| Formula | Space group | Case | Method | Mean atomic volume [Å³/atom] | measured |
|---|---|---|---|---|---|
| CuZn2Y2 | C2/m | - | LDA | 19.2 | - |
| TaCs2OBr5 | I4mm | - | r²SCAN | 34.9 | - |
| C8H4I2O2 | C2/c | - | r2SCAN+D3(BJ) | 14.7 | - |
| Nb2TaS3Se3 | Cm | - | rev-vdW-DF2 | 20.7 | - |
| PdMoSe4 | P21/c | - | SevenNet-0 (machine-learned potential) | 20.2 | - |
| L12 Cu3Pd | - | - | PBEsol | 12.2 | volume = 12.56 Å³/atom (diffraction) |
| Hg4Pd4La3 | Immm | - | PBEsol | 22.5 | - |
| wolfram | Fd-3m | +2.25% (001) biaxial strain | vdW-DF3-opt2 | 16.7 | unstrained W (Im-3m): volume = 15.85 Å³/atom (diffraction) |